[r²SCAN] AlN4Y3 [Pmn21]: volume = 13.7 Å³ per atom
[r²SCAN] chromium monoselenide [P4/nmm]: volume = 22.8 Å³ per atom [lab value: CrSe (P63/mmc): volume = 17.97 Å³/atom (diffraction)]
[r²SCAN+rVV10] C4Co [P-3m1] (remark: the magnetic order is undecided): largest atomic moment = 1.36 μB, magnetisation = 0.36 T, size of the spin polarisation at Fermi level = 5 %, lead of parallel spins over the best other order = 1 meV per magnetic atom
[PBEsol+DMFT at 600 K with a fixed double counting] NiRh2Sr2 [P-3m1], double counting: fixed, bands: pbesol, kelvin: 600: magnetic ions' share of the states at the poorer edge of the gap by DMFT, taken as 0 if there is no gap or a wide band sets it = 0.00 %
[a Pourbaix diagram (r²SCAN, with tabulated energies of ions and oxides)] BiO8Pt6 [Pm-3]: share of its atoms other than O and H that dissolve or leave as gas at pH 1 and 0.8 V = 14 %, volume of the solids with oxygen that it turns into at pH 1 and 0.8 V, over its own = 0.0, driving force to decompose in water at pH 1 and 0.8 V = 0.21 eV per atom
[an optimally tuned hybrid (PBE-based)] AgCs5S2 [P21/c]: tuned share of exact exchange at short range = 34.0 %, spread of the Wannier function that it's tuned on = 3.17 Å²
[r²SCAN+rVV10] PtSe4W [C2/m]: energy of formation = -0.45 eV per atom
[r²SCAN] La2Mg3N4 [P-3m1]: density = 4.89 g/cm³, energy above competing phases = 81 meV/atom, cohesive energy = 4.68 eV/atom